With PBE, we obtain for orthorhombic GaScAlBN4 (Aem2, No. 39) a density of 4.224 g/cc, a mean nearest-neighbour distance of 1.754 angstrom, a cell parameter a of 6.462 angstrom, a cell length b of 6.466 angstrom, a unit-cell edge length c of 7.845 angstrom and an average distance between Al and its 4 nearest neighbours of 1.911 angstrom.
With PBE, we obtain for the (100) facet of monoclinic BaSrCuO3 (C2/m, No. 12) (13.0 Å film) a mean nearest-neighbour distance of 2.192 angstrom, a film thickness measured between the outermost atomic centers of 10.52 angstrom and a minimum nearest-neighbour distance of 1.935 angstrom.
With r2SCAN, we obtain for the (110) facet of half-Heusler yttrium platinum bismuth (11.9 Å film) an ionization potential (IP) of 3.66 eV.
With PBE, we obtain for a (110)-cut slab of YScInN3 (about 10 Å thick, with La for the outermost Y) an electron affinity (EA) of 2.42 eV.
With PBE, we obtain for Ba2Sr2HfNbTi2O12 (P-4m2) (remark: doubtful) an average DOS within approximately ±0.4 eV of the Fermi level of 0.166 states/eV per atom.
With PBE0@PBE, we obtain for a sheet of SnGeSSe (P21/m) (1 layer) an ionization potential (IP) of 5.29 eV.
With PET-MAD-S 1.6 (machine-learned potential), we obtain for orthorhombic ordered Ga0.5Al0.5Sb0.75As0.25 (Fmm2, No. 42) a Voigt–Reuss–Hill shear modulus of 30.59 GPa, a Young's modulus E in the Hill approximation of 77.15 GPa, a highest phonon frequency at q = 0 for the cell used in the calculation of 339.7 1/cm and a mixing enthalpy with respect to P-4m2 GaAlSb2 and P-4m2 GaAlAs2 of 14.52 meV per atom.
Calculations on orthorhombic zirconium (Zr) (Cmcm, No. 63) with PBE yield a mean atomic volume of 23.4 Å3/atom. Experiment gives Zr (Im-3m) a volume of 23.72 Å³/atom (diffraction).